First-principles data

Calculations on the (010) face of Ga2Al3NP4 in Cm (7.4 Å thick film) with HSE06@PBE yield a calculated band gap of 2.26 eV.

As measured, bulk CsCl (Pm-3m) has a band gap of 8.3 eV. Calculations on the (110) surface of rock-salt CsCl in Fm-3m (9.7 Å film) with HSE06 yield a calculated band gap of 5.43 eV.

Calculations on the (11-20) face of PbSiC2 in R3m (10.2 Å thick film) with rSCAN yield a calculated band gap of 0.49 eV.

Calculations on the (11-20) face of ordered Mg0.5Cd0.5S in R3m (4.1 Å thick film) with LDA yield a calculated band gap of 2.70 eV.

With LDA, we obtain for a 2D slab of W4As3Te2I3 in Pm (1L) a calculated band gap of 0.00 eV.

When GaAlO3 (alloy, R-3c) is measured, the band gap is 6.45 eV (film, XPS energy-loss onset). With HSE06@PBE, we obtain for the (110) face of monoclinic GaAlO3 (8.7 Å thick film) a calculated band gap of 4.39 eV.

In the lab, GaN (F-43m) shows a band gap of 3.3 eV (zincblende, 0 K). Calculations on zinc-blende GaN in F-43m with PBE0@PBE yield a calculated band gap of 3.67 eV.

Calculations on the (100) surface of Ta2Ga3 in P4/m (22.4 Å film) with PBE yield a calculated band gap of 0.00 eV.

Experiment gives bulk LiCl (Fm-3m) a band gap of 9.4 eV. Calculations on the (11-20) surface of LiCl in P63mc (7.9 Å film) with PBE+D3(BJ) yield a calculated band gap of 5.86 eV.

Calculations on the (110) face of Ti2ZnSn in Pmmm (4.7 Å thick film) with PBE yield a calculated band gap of 0.00 eV.

When bulk CdS (zincblende, F-43m) is measured, the band gap is 2.53 eV (0 K, direct). Calculations on the (110) face of zinc-blende CdS in F-43m (8.4 Å thick film) with HSE06@PBE yield a calculated band gap of 2.49 eV.

With revPBE, we obtain for the (001) face of PdAu4 in C2/m (12.0 Å thick film) a calculated band gap of 0.00 eV.

Calculations on a sheet of Hg3AsSe3SI in P63mc (3 layers) with PBE+D3(BJ) yield a calculated band gap of 0.77 eV.

Calculations on Au6CdZrSe6 in R3 with PBE0@PBE yield a calculated band gap of 1.82 eV.

With PBEsol, we obtain for the (11-20) face of InGaAlP3 in P3m1 (4.0 Å thick film) a calculated band gap of 1.91 eV.

With HSE06@PBE, we obtain for the (100) face of ordered Sn0.5Si0.5O2 in Pmn21 (9.0 Å thick film) a calculated band gap of 1.96 eV.

Calculations on a sheet of 3R-MoS2 in R3m (3 layers) with optB86b-vdW yield a calculated band gap of 0.97 eV.

With rSCAN, we obtain for Ga3AsSb2 in I-4m2 a calculated band gap of 0.54 eV.

Calculations on BaSbBr in Fdd2 with LDA yield a calculated band gap of 0.00 eV.

Calculations on a (010) film of WRe (about 9 Å thick ({110} on the underlying cubic axes), with Ru for the outermost Re) with LDA yield a calculated band gap of 0.00 eV.

With HSE06@PBE, we obtain for MgCd2In2SiO8 in Cm a calculated band gap of 2.46 eV.

With LDA, we obtain for a sheet of NbMoS2Se2 in Pm (2 layers) a calculated band gap of 0.00 eV.

Calculations on La2TeI2 in R-3m with LDA (VWN) yield a calculated band gap of 0.00 eV.

When bulk Cs2TeI6 (Fm-3m) is measured, the optical gap is 1.59 eV (UV-vis reflectance). Calculations on the (111) surface of Cs2TeI6 in Fm-3m (13.4 Å film) with LDA yield a calculated band gap of 1.39 eV.